Simulation summary

Crystal; Space group; System; Functional; Remark; Result; experiment
α-elemental iron; -; initial structure: Fmmm; PBE; -; total magnetic moment per atom 2.17 μB per atom; saturation moment per atom = 2.2 μB (bcc, 0 K)
Ta₂O₅ (ditantalum pentoxide); Cmmm; -; GW (G0W0@PBE); -; computed minimum vertical band gap 4.042 eV; Ta2O5 (Amm2): band gap = 4.0 eV (powder, diffuse reflectance)
Al₃GaN₄; Pm; biaxially strained by +2.25% in the (001) plane; HSE06@PBE; -; computed minimum vertical band gap 4.522 eV; Al0.75Ga0.25N (alloy, wurtzite, P63mc): band gap = 5.25 eV (film, 300 K, deep-UV photoluminescence)
Ni₄ZrCe; F-43m; -; PBE; doubtful: it includes the strain energy of another functional's geometry; formation energy from the elements -0.33 eV per atom; -
CaNd3Mn4O12; Pm; -; PBE+U; -; "lattice parameter a 5.468 Å; b-axis lattice constant 7.741 Å; c-axis length 5.625 Å; conventional unit cell angle β 90.40 °"; -
RuTiSr₂O₆; P4/mmm; -; PBEsol; -; "electronic DOS in a window of about ±0.2 eV centered on the Fermi energy 0.351 states/eV per atom; spin polarization near E_F 18.26 %; maximum site-projected spin moment 0.343 μB"; -
TaWMoRu; F-43m; +2% biaxial strain in the (001) plane; PBEsol; -; volume per atom 15.8 Å³ per atom; -
B₂AlP₂As; P3m1; under uniaxial strain of +1.2% in the [0001] direction; PBE; -; "lattice parameter a 3.478 Å; c-axis length 8.879 Å; ρ 3.311 g/cm^3; mean nearest-neighbour distance 2.055 Å; minimum distance from P to its nearest neighbors 1.974 Å; longest P–neighbour distance in the first coordination sphere 2.104 Å"; -